DFT results

formula; space group; system; functional; average volume per atom [Å³/atom]; experiment
Li; Im-3m; -2.4% uniaxial strain along [001]; HISS; 21.3; unstrained Li (Im-3m): volume 21.61 Å³/atom (293 K, diffraction)